Computed values

optB88-vdW predicts that ordered In0.75Ga0.25Te0.5Se0.5 (space group P3m1, no. 156) (+1.5% biaxial strain parallel to (0001), zero out-of-plane strain) has a calculated band gap of 0.0 eV.

PBEsol gives Pt1 Ti1 Zn2 (space group Fm-3m, no. 225) a density of 11.07 g/cm³, a mean distance to the nearest neighbour of 2.631 Å, a lattice constant a of 6.076 Å and a mean distance from the Pt site to its 8 nearest neighbours of 2.631 Å.

HSE06 gives Co3 In1 S2 Sn1 (space group R-3m, no. 166) (+2.25% shear, axes [11-20] and [0001]) (remark: doubtful: the step to a band edge, which was taken from another method's bands, may not hold here) a calculated band gap of 0.8 eV.

PBEsol predicts that Fe3 Pd1 (space group P-6m2, no. 187) (remark: doubtful) has an energy of formation of 0.2 eV/atom.

PET-MAD-S 1.6 (machine-learned potential) gives a free-standing 2D crystal of Bi2 Se1 Te2 (biaxial in-plane strain ε = +0.8%) (remark: without LO-TO splitting) a top optical phonon of 165 cm-1.

PBE gives BaPbTi2O6 (space group Pmm2) (+0.8% biaxial strain in the (010) plane) (remark: doubtful: it relaxed to a cell whose proportions differ from the given one's by over 8%) a volume of 14 Å³/atom.

WC gives La1 P2 Ru2 (space group I4/mmm, no. 139) (+2.4% biaxial strain parallel to (110), zero out-of-plane strain) a density of states within about 0.2 eV of the Fermi level of 0.517 states/eV per atom, an energy relative to the unstrained cell of 17.99 meV/atom and a mean in-plane stress, positive in tension of 6.524 GPa.

GFN1-xTB (tight binding) gives S1 Se1 W1 (space group P-3m1, no. 164) (-1.5% (0001) biaxial strain) a volume of 17 Å³/atom.

r2SCAN predicts that ordered SrZr0.5Ti0.5O3 (space group Pmm2, no. 25) has a calculated band gap of 3.2 eV.

HSE06@PBE gives ordered In0.25Ga0.75S (space group P3m1, no. 156) (+1% (0001) biaxial strain) a calculated smallest direct gap of 1.977 eV.

PET-OMat-S (machine-learned potential) gives tetragonal PTO (space group P4mm, no. 99) (-1% (110) biaxial strain) (remark: doubtful: it relaxed to a cell whose proportions differ from the given one's by over 8%) a volume of 14 Å³/atom. As measured, unstrained PbTiO3 (P4mm) has a volume of 12.62 Å³/atom (298 K, diffraction).

PBEsol gives S4 Se4 Sn3 Ti1 (space group C2/m, no. 12) (+2% (010) biaxial strain) a density of states within about 0.4 eV of the Fermi level of 0.308 states/eV per atom, an energy relative to the unstrained cell of 4.053 meV/atom and a mean in-plane stress, positive in tension of 1.344 GPa.

r2SCAN+rVV10 gives ordered NbW0.5Mo0.5S4 (space group Pmm2, no. 25) (+3% biaxial strain parallel to (010), zero out-of-plane strain) a density of states within about 0.4 eV of the Fermi level of 0.391 states/eV per atom, an energy relative to the unstrained cell of 28.87 meV/atom and a mean in-plane stress, positive in tension of 7.622 GPa.

LDA gives LiAuTaCl6 (space group R3) (-3% uniaxial strain along [1-100], other dimensions held) (remark: doubtful: the average over energy may be far from the value at the Fermi level itself, and can even change the other way) a density of states within about 0.2 eV of the Fermi level of 0.607 states/eV per atom.

PBE predicts that Ag1 Co2 Sn1 (space group F-43m, no. 216) has a density of 9.381 g/cm³, a mean distance to the nearest neighbour of 2.705 Å, a lattice constant a of 6.248 Å and a mean distance from the Co site to its 8 nearest neighbours of 2.705 Å.

PBEsol gives Ag4 As1 Cl1 (space group R-3m, no. 166) a density of 7.843 g/cm³, a mean distance to the nearest neighbour of 2.654 Å, a lattice constant a of 4.628 Å, a lattice constant c of 18.56 Å and a mean distance from the Cl site to its 2 nearest neighbours of 2.719 Å.

PBE gives Hg1 Sn1 Zn2 (space group F-43m, no. 216) (P = 1 GPa) a volume of 20 Å³/atom.

MACE-MPA-0 (machine-learned potential) gives ordered Ge0.5Si2.5N4 (space group Pm, no. 6) (-1.5% (001) biaxial strain) an energy relative to the unstrained cell of 6.787 meV/atom and a mean in-plane stress, positive in tension of -6.838 GPa.

optB88-vdW gives 1T-TiSSe a volume of 21 Å³/atom.

PBEsol predicts that Li2BaMgP2O8 (space group P-3m1) has a mean electron mass of 0.54 m_e.

r2SCAN gives rock-salt CaSe (space group Fm-3m) a volume of 26 Å³/atom.

PBE+D3(BJ) predicts that Nb1 S2 Sc1 Se2 (space group P3m1, no. 156) has a lattice constant a of 3.447 Å, a lattice constant c of 11.78 Å, a density of 4.933 g/cm³ and a mean distance to the nearest neighbour of 2.542 Å.

r2SCAN gives Ba2 O6 Sc1 Ta1 (space group Pmm2, no. 25) (under uniaxial strain of +1.5% in the [100] direction) (remark: doubtful) a mean electron mass of 0.56 m_e.

PBEsol predicts that Au1 Bi1 Nb2 O6 (space group Pmm2, no. 25) (-3% (100) biaxial strain) has an energy relative to the unstrained cell of 10.96 meV/atom and a mean in-plane stress, positive in tension of -4.436 GPa.

r2SCAN+D3(BJ) predicts that ordered Mg0.2Zn0.8S (space group R3m, no. 160) (remark: doubtful: it includes the strain energy of another functional's geometry) has an energy of formation of -1.1 eV/atom.

LDA predicts that VSnTe4 (space group P3m1) (remark: doubtful: it includes the strain energy of another functional's geometry) has an energy of formation of -0.1 eV/atom.

PET-OMAD-S (machine-learned potential) gives lithium aluminum hexahydride (space group R-3, no. 148) (under uniaxial strain of +3% in the [0001] direction) a volume of 9 Å³/atom. Experiment gives unstrained Li3AlH6 (R-3) a volume of 8.94 Å³/atom (diffraction).

MACE-MPA-0 (machine-learned potential) gives ordered CsSn0.5Si0.5O2 (space group P-3m1, no. 164) an energy of formation of -1.2 eV/atom.

GFN1-xTB (tight binding) predicts that Ge2 Si1 Sn3 (space group P3m1, no. 156) has a bulk modulus of 66 GPa.

PBEsol gives ordered Cd0.5Zn0.5S0.25Se0.75 (space group Pm, no. 6) a calculated band gap of 0.9 eV.

AM05 predicts that yttrium indium oxide (space group R32, no. 155) (remark: doubtful) has a hole mass (harmonic mean over directions) of 1.950 m_e.

PBE+U gives Co2 O6 Sb1 V1 (space group Cmcm, no. 63) a volume of 14 Å³/atom.